First-principles data

- monoclinic Cd5 Mg3 S8 [Pm]: DFT-LDA V/N 23.2 Å^3/atom
- WMo4 [C2/m]: EAM (force field) V/N 15.7 Å^3/atom
- monoclinic As8 Ge3 K4 Na4 Si1 [C2]: GGA-PBE V/N 28.9 Å^3/atom
- rhombohedral Na1 O3 Ta1 [R3c]: WC V/N 11.9 Å^3/atom [experiment: Na1 O3 Ta1 (Pnma): volume 12.54 Å³/atom (diffraction)]